Computed values

ZnV2O4 in I41/amd; DFT (r2SCAN); magnetization M: 0.00 μB/atom
CrV₄N₅ in I4/m, #87, on the lattice of Ti4CrN5; DFT (LDA); magnetization M: 0.24 μB/atom
ReWTe₄ in P-6m2, #187; DFT (LDA); magnetization M: 0.03 μB/atom
Ni₃Fe₂ in I4/mmm, #139; DFT (PBE); magnetization M: 1.41 μB/atom; vs experiment: Fe0.4Ni0.6 (alloy, Fm-3m): saturation moment per atom = 1.5 μB (magnetisation)
Al₂Ag₂Co in R-3m, #166, spins alternating (11-20) planes; WC; magnetization M: 0.00 μB/atom
NiPtFeMn in Pmmm, #47, +1.5% uniaxial strain along [100]; DFT (LDA); magnetization M: 1.64 μB/atom
YV3Fe4O12 in C2/m; DFT (r2SCAN); magnetization M: 0.10 μB/atom
AgCr₂Te₄ in Fd-3m, #227, -1% biaxial strain in the (001) plane; vdW-DF-cx; magnetization M: 0.78 μB/atom
La2NiSnO6 in Fm-3m, at 10 GPa; DFT (PBE); magnetization M: 0.20 μB/atom
CoFe₂MnB₂ in Cm, #8; DFT (PBE); magnetization M: 0.89 μB/atom
Ni₅PdFeCo in P4/mmm, #123; DFT (PBEsol); magnetization M: 1.05 μB/atom
Ni₂FeCs₃F₉ in P6₃/mmc, #194; DFT (r2SCAN); magnetization M: 0.00 μB/atom
bcc Fe; LAK; magnetization M: 2.71 μB/atom; vs experiment: saturation moment per atom = 2.2 μB (bcc)
CuPtCoTi in Pmmm, #47, on the lattice of TiCoPtAl; DFT (PBE); magnetization M: 0.00 μB/atom
NiCo₂Fe₃ in P-3m1, #164, +2.25% biaxial strain in the (0001) plane; DFT (PBEsol); magnetization M: 2.05 μB/atom
AuCrO₂ in R-3m, #166, at 10 GPa; DFT (LDA); magnetization M: 0.74 μB/atom
Co3Te4 in Fd-3m; DFT (PBE) (remark: doubtful); magnetization M: 0.06 μB/atom
Zn₉V₂Lu in I4₁/amd, #141; DFT (PBE); magnetization M: 0.00 μB/atom
Zn₈AgV₃ in P4/mmm, #123; DFT (r2SCAN); magnetization M: 0.36 μB/atom
Ni₂CoFe in R3m, #160, at 6 GPa; DFT (PBEsol); magnetization M: 1.40 μB/atom
CoFeSi₂ in P2₁, #4; DFT (LDA); magnetization M: 0.23 μB/atom
Ni₂Pd in P-3m1, #164, +1% uniaxial strain along [0001]; DFT (PBEsol) (remark: doubtful: the run may have ended in a false, metastable or unconverged electronic or spin state); magnetization M: 0.00 μB/atom
AlNiMn in P6₃/mmc, #194, +2% uniaxial strain along [1-100]; DFT (LDA); magnetization M: 1.05 μB/atom
MnScSr₃O₆ in C2/c, #15; DFT (r2SCAN); magnetization M: 0.36 μB/atom